Calculated properties

r2SCAN meta-GGA run on YTaGe in P4/nmm finished: resistivity times mean free path, ρλ (along c) = 22.53 10⁻¹⁶ Ω m²
rVV10 run on Pb2STe in Pmn21 finished: volume = 32 Å³/atom
HSE06 hybrid DFT run on orthorhombic Al3 O7 Ta1 in #20 (remark: without LO-TO splitting) finished: top optical phonon = 991 cm-1
r²SCAN-L run on orthorhombic Al3 Ta1 Ti2 in #47 finished: volume = 16 Å³/atom
HSE06 hybrid DFT run on orthorhombic Cu1 V2 in #69 finished: density of states within about 0.2 eV of the Fermi level = 0.549 states/eV per atom, mean Fermi velocity = 4.435 10⁵ m/s
r2SCAN meta-GGA run on antiperovskite Co3CuN finished: lattice constant a = 3.724 Å, density = 8.180 g/cm³, mean distance to the nearest neighbour = 2.016 Å
r²SCAN+SOC run on orthorhombic As1 Bi1 Ga3 P1 in #44, keeping the Ga3PAsSb lattice finished: theoretical band gap = 0.0 eV
HSE06 hybrid DFT run on trigonal As2 K3 Na2 Rb1 in #156, under uniaxial strain of -3% in the [11-20] direction finished: mean transverse strain = 0.863 %
MS2 run on tetragonal As1 Br2 Ca3 I1 in #123 finished: mean electron mass = 0.37 m_e
SCAN run on rhombohedral SrCO3 (strontium carbonate) in #160, uniaxial strain ∥ [0001]: +1.5%, transverse dimensions constant finished: energy relative to the unstrained cell = 0.005 meV/atom, uniaxial stress, positive in tension = 0.786 GPa
MS1 run on tetragonal Ba1 Cu2 P2 in #139 finished: energy of formation = -0.5 eV/atom
MGGAC run on tetragonal Co3 Ir1 Nb4 in #139, under uniaxial strain of -3% in the [110] direction finished: density of states within about 0.2 eV of the Fermi level = 0.963 states/eV per atom
WC run on BaCo2Si2 in I4/mmm finished: density of states within about 0.2 eV of the Fermi level = 0.391 states/eV per atom
r2SCAN meta-GGA run on tetragonal F8 In1 Li5 in #119 finished: hole mass (harmonic mean over directions) = 3.640 m_e, shear modulus (Hill average) = 37.97 GPa, Young's modulus (Hill average) = 98.99 GPa, Poisson's ratio (Hill average) = 0.303, longitudinal speed of sound in a polycrystal = 5.954 km/s
r²SCAN+D3(BJ) run on chalcopyrite lithium indium ditelluride in #122, biaxial ε_∥ = +1.6%, (110) plane finished: lowest optical phonon at the zone centre (negative if imaginary) = 44.86 cm⁻¹, mean electronic relative permittivity = 6.440, long-wavelength refractive index (mean over directions) = 2.538
ωB97X run on RbCdIrBr4Cl2 in C2 finished: theoretical smallest direct gap = 8.384 eV
rev-vdW-DF2 run on scheelite-type yttrium vanadate in #88, biaxial ε_∥ = -1%, (100) plane finished: theoretical smallest direct gap = 2.657 eV; vs lab value: unstrained YVO4 (I41/amd): optical gap = 4.0 eV (absorption edge, approximate)
r2SCAN meta-GGA run on orthorhombic Al3 Ga1 In1 N5 in #44 finished: bulk modulus = 193 GPa
HSE06 hybrid DFT run on tetragonal F6 Nb1 V1 in #139, under uniaxial strain of -0.5% in the [110] direction (remark: doubtful) finished: theoretical band gap = 2.2 eV
PET-OMAD-S (machine-learned potential) run on In3Ga2Bi5 in R3m finished: shear modulus (Hill average) = 14.56 GPa, Young's modulus (Hill average) = 38.52 GPa, elastic constant C11 = 57.96 GPa, elastic constant C12 = 25.90 GPa, elastic constant C13 = 23.48 GPa, elastic constant C33 = 64.64 GPa
SCAN+rVV10 run on rhombohedral As2 Cs1 K2 Rb1 Zn1 in #160 (remark: doubtful: it includes the strain energy of another functional's geometry) finished: energy of formation = -0.5 eV/atom
DFT (PBEsol) run on rhombohedral KLuS2 (potassium lutetium sulfide) in #166 (remark: without LO-TO splitting) finished: top optical phonon = 281 cm-1; vs lab value: highest zone-centre phonon = 287 cm⁻¹ (single crystal, 300 K, Raman)
r2SCAN meta-GGA run on Ba2HfPtO6 in Fm-3m (remark: doubtful) finished: hole mass (harmonic mean over directions) = 2.021 m_e
r2SCAN meta-GGA run on CaNi3ZnAl in P2/m, -1.5% uniaxial strain along [100] finished: density of states within about 0.2 eV of the Fermi level = 0.534 states/eV per atom, energy relative to the unstrained cell = 1.497 meV/atom, uniaxial stress, positive in tension = -2.174 GPa
PET-OMat-S (machine-learned potential) run on PdPt in R-3m finished: energy of formation = 0.0 eV/atom
OFR2 run on tetragonal Ag2 Hf1 in #129 finished: theoretical band gap = 0.0 eV
DFT (PBEsol) run on stannite Cu2MnSnSe4 in I-42m, +1% biaxial strain in the (001) plane finished: density of states within about 0.2 eV of the Fermi level = 0.216 states/eV per atom, spin polarisation near the Fermi level = 9.69 %, largest spin moment on one atom = 4.025 μB, energy relative to the unstrained cell = 0.897 meV/atom, mean in-plane stress, positive in tension = 0.633 GPa
r2SCAN meta-GGA run on monoclinic La4 Ni1 Pt3 Si4 in #5, 1 GPa finished: density of states within about 0.4 eV of the Fermi level = 0.634 states/eV per atom
DFT (PBEsol) run on tetragonal As1 Cl5 Fr2 in #107, biaxial ε_∥ = +0.75%, (001) plane (remark: without LO-TO splitting) finished: top optical phonon = 360 cm-1
HSEsol+SOC run on cubic CoPSe (cobalt phosphoselenide) in #198 (remark: without LO-TO splitting) finished: top optical phonon = 434 cm-1
r²SCAN+rVV10 run on MoWO6 in Cmm2 finished: energy of formation = -2.2 eV/atom
EAM (force field) run on gamma′-Ni3Al in Pm-3m, +0.8% biaxial strain in the (001) plane finished: volume = 11 Å³/atom